{"formula": "SrCa₂Te₃", "sg": "P-3m1", "case": "P dopant on a Te site (next to 6 Ca), dopant: P, 16.7%", "xc": "HSE06 hybrid DFT", "a-axis length [Å]": 4.579, "unit-cell edge length c [Å]": 10.86, "average of the 6 shortest interatomic distances from the doping site [Å]": 3.000, "atomic volume change ΔΩ/Ω0 [%]": -3.623}
{"formula": "TiNbMo₅", "sg": "Fmm2", "xc": "DFT (PBEsol)", "DOS within ~0.2 eV of EF [states/eV per atom]": 0.826, "Voigt–Reuss–Hill shear modulus [GPa]": 93.26, "Young's modulus E in the Hill approximation [GPa]": 246.5, "Poisson's ratio (Hill)": 0.322, "longitudinal wave speed cL in a polycrystal [km s⁻¹]": 6.151, "polycrystalline transverse sound velocity [km s⁻¹]": 3.153}
{"formula": "MgLa₂Y", "sg": "C2/m", "xc": "HISS", "DOS within ~0.4 eV of EF [states/eV per atom]": 1.026}
{"formula": "TbVO₄ (terbium orthovanadate)", "sg": "I4₁/amd", "case": "(100) surface plane, 10.7-Å-thick slab", "xc": "DFT (PBEsol)", "specific surface energy [J/m²]": 0.56}
{"formula": "CdSn₃Zn₂O₆", "sg": "Pm", "case": "neutral Cd self-interstitial, 24-atom supercell", "xc": "GW (G0W0 from PBEsol)", "theoretical largest gap near EF [eV]": 0.632, "theoretical highest occupied to lowest unoccupied eigenvalue gap [eV]": 0.632}
{"formula": "BaSi₂ (barium silicide)", "sg": "P4₃32", "xc": "r2SCAN meta-GGA", "ΔHf [eV atom⁻¹]": -0.43, "measured": "BaSi2 (Pnma): formation enthalpy -140 kJ/mol (powder, Knudsen effusion vapour pressures)"}
{"formula": "NbWGe2Si2", "sg": "C2/m", "case": "(100) surface, 8.1 Å film", "xc": "optB88-vdW", "DOS within ~0.2 eV of EF [states/eV per atom]": 0.558}
{"formula": "La₃Co₂Ge₄", "sg": "C2/m", "case": "Bi dopant on a Ge site (3-fold site), on 1 of 12 sublattice sites", "xc": "DFT-LDA", "remark": "doubtful: it includes the strain energy of another functional's geometry", "substitution energy [eV]": 0.88}
{"formula": "Ir2CoNi", "sg": "I4/mmm", "case": "Pt substituting for Ni, 1 in 8", "xc": "r2SCAN meta-GGA", "a-axis length [Å]": 3.787, "unit-cell edge length c [Å]": 7.203, "average of the 12 shortest interatomic distances from the doping site [Å]": 2.677, "atomic volume change ΔΩ/Ω0 [%]": 1.224}
{"formula": "ZrTi₃Pd₁₂", "sg": "P4/mmm", "case": "neutral Zr on the Pd site (site 1 of 5), supercell size: 32 atoms, reference: pure elements", "xc": "DFT (PBEsol)", "E_f [eV]": 1.96}
{"formula": "B20 nickel monosilicide", "case": "Ag dopant on a Si site, on 1 of 16 sublattice sites", "xc": "PBEsol+DMFT", "largest paramagnetic-state d-shell local moment at long times [μ_B]": 0.047, "max. instantaneous d moment [μ_B]": 0.970}
{"formula": "ScAg2ZnF7", "sg": "Imm2", "case": "Cu substituting for Zn, 1 in 4", "xc": "DFT (PBEsol)", "total spin moment ms of the cell [μ_B]": 1, "highest spin moment of any atom [μ_B]": 0.720}
{"formula": "MgHgSeTe", "sg": "Pmm2", "xc": "DD-r2SCANH", "theoretical largest gap near EF [eV]": 1.514, "theoretical highest occupied to lowest unoccupied eigenvalue gap [eV]": 1.514}
{"formula": "Pt₅Au", "sg": "P4/mmm", "case": "Ni dopant on a Pt site (site 3 of 3), dopant: Ni, 5%", "xc": "r2SCAN meta-GGA", "a-axis length [Å]": 2.796, "unit-cell edge length c [Å]": 11.90, "average of the 12 shortest interatomic distances from the doping site [Å]": 2.744, "atomic volume change ΔΩ/Ω0 [%]": -0.867}
{"formula": "YTiIr₂Al", "sg": "I-4m2", "case": "neutral Y-site vacancy, supercell size: 25 atoms, reference: pure elements", "xc": "optB88-vdW", "remark": "doubtful: it includes the strain energy of another functional's geometry", "E_f [eV]": 4.06}
{"formula": "GaAl₅N₆", "sg": "P3m1", "case": "C dopant on a N site (site 5 of 6), dopant: C, 16.7%", "xc": "r2SCAN meta-GGA", "remark": "doubtful", "total spin moment ms of the cell [μ_B]": 0.241, "highest spin moment of any atom [μ_B]": 0.126}
{"formula": "Pb7SnS8", "sg": "P4/mmm", "case": "As substituting for S (site 3 of 4), 1 in 16", "xc": "r2SCAN meta-GGA", "remark": "doubtful", "substitution energy [eV]": 1.73}
{"formula": "NbSn₃S₈", "sg": "C2/m", "xc": "r2SCAN+D3(BJ)", "mean spacing of neighbouring layers [Å]": 5.862}
{"formula": "Sr₂SnO₄ (distrontium stannate)", "sg": "P4₂/ncm", "case": "vanadium dopant on a Sn site, on 1 of 4 sublattice sites", "xc": "DD-RSH-CAM", "remark": "doubtful", "theoretical largest gap near EF [eV]": 6.122, "measured": "undoped Sr2SnO4 (Cmce): optical gap 4.6 eV (roughly, at an unstated temperature, by optical absorption)"}
{"formula": "AgCu₃V₄O₁₂", "sg": "Im-3", "case": "neutral vanadium on the Cu site, supercell size: 40 atoms, reference: pure elements", "xc": "r2SCAN+D3(BJ)", "remark": "doubtful: it includes the strain energy of another functional's geometry", "E_f [eV]": -4.89}
{"formula": "Au₂InSn", "sg": "R3m", "xc": "DFT (PBEsol)", "theoretical electronic band gap [eV]": 0.00}
{"formula": "CuSiO₃ (copper(II) metasilicate)", "sg": "Pmma", "case": "Se dopant on a Cu site, on 1 of 8 sublattice sites", "xc": "r2SCAN-L", "remark": "not the ground state", "total spin moment ms of the cell [μ_B]": 7, "highest spin moment of any atom [μ_B]": 0.683}
{"formula": "La₅B₂N₄O₂", "sg": "P-1", "case": "neutral B-site vacancy, supercell size: 26 atoms, reference: pure elements", "xc": "DFT (PBEsol)", "remark": "doubtful: it relaxed to a cell whose proportions differ from the given one's by over 8%", "E_f [eV]": 3.38}
{"formula": "TiMnSb(11-20)", "sg": "P6₃/mmc", "case": "6.7-Å-thick slab", "xc": "DFT (PBEsol)", "remark": "doubtful", "mean nearest-neighbor separation [Å]": 2.691, "slab thickness between the outermost nuclei [Å]": 5.013, "shortest interatomic distance [Å]": 2.631}